Calculated properties

Formula  Space group  System  Theory  Remark  Result  experiment
CoPtCu  P3m1  -  DFT-PBEsol  -  density 13.95 g/cm³; mean distance to the nearest neighbour 2.524 Å; lattice constant a 2.640 Å; lattice constant c 6.263 Å; mean distance from the Pt site to its 12 nearest neighbours 2.637 Å  -
AuAg  R-3m  -  WC  -  formation energy -0.04 eV per atom  Ag0.5Au0.5 (alloy, Fm-3m): formation enthalpy -0.95 kcal/mol (solid solution)
K2ClI  P4/mmm  on the lattice of Tl2ClI  GW (G₀W₀@PBE)  -  calculated smallest direct gap 6.574 eV  -
CuPt-ordered GaAs0.5Sb0.5  -  -  DFT-PBE  -  formation energy -0.22 eV per atom  -
B3N2P  Imm2  ε_[100] = -0.8%, uniaxial  PET-OMAD-S (machine-learned potential)  -  volume 7.6 Å³ per atom  -
GaS  P-6m2  -  GW (G₀W₀@PBE)  -  calculated smallest direct gap 2.889 eV  GaS (P63/mmc): smallest direct gap 3.05 eV
PdSbI  Pca2_1  (001) biaxial strain, ε = -3%  PBE+D3(BJ)  -  longest distance from I to its first shell of neighbours 3.086 Å; strain normal to the (001) plane 3.920 %  -
α-Al2O3  R-3c  (0001) biaxial strain, ε = -2.4%  DFT-PBE  -  hole mass (harmonic mean over directions) 1.232 m_e; energy relative to the unstrained cell 18.64 meV/atom; mean in-plane stress, positive in tension -14.33 GPa  -
Cs4ZnPAs  R3m  -  revTPSS  -  calculated smallest direct gap 1.322 eV  -
ordered Hf0.5Zr0.5N  P-6m2  -  DFT-PBEsol  -  volume 11.6 Å³ per atom  -
Li2SrHfGe2  P-62m  ε_[11-20] = -2.4%, uniaxial  DFT-PBE  -  lattice constant a 6.904 Å; lattice constant c 8.939 Å; density 5.821 g/cm³; mean distance to the nearest neighbour 2.748 Å; shortest distance from Li to its first shell of neighbours 2.628 Å; longest distance from Li to its first shell of neighbours 2.850 Å  -
wurtzite GaAs  P63mc  on the lattice of AlAs  PBEsol+D3(BJ)  -  lowest optical phonon at the zone centre (negative if imaginary) 52.64 cm⁻¹  -
Cd3BeS2Se2  P3m1  -  MACE-MPA-0 (machine-learned potential)  without LO-TO splitting  highest zone-center phonon frequency 509 cm⁻¹  -
InGa3O6  Cm  +1.5% biaxial strain in the (001) plane  DFT-PBE  -  energy relative to the unstrained cell 4.308 meV/atom; mean in-plane stress, positive in tension 4.082 GPa  -
Mo2N  R-3m  (0001) biaxial strain, ε = -2.25%  PET-OMat-S (machine-learned potential)  -  energy relative to the unstrained cell 15.12 meV/atom; mean in-plane stress, positive in tension -8.851 GPa  -
NaYBi6  P4/mmm  ε_[001] = +1.5%, uniaxial  PET-OMAD-S (machine-learned potential)  -  energy relative to the unstrained cell 0.426 meV/atom; uniaxial stress, positive in tension 0.316 GPa  -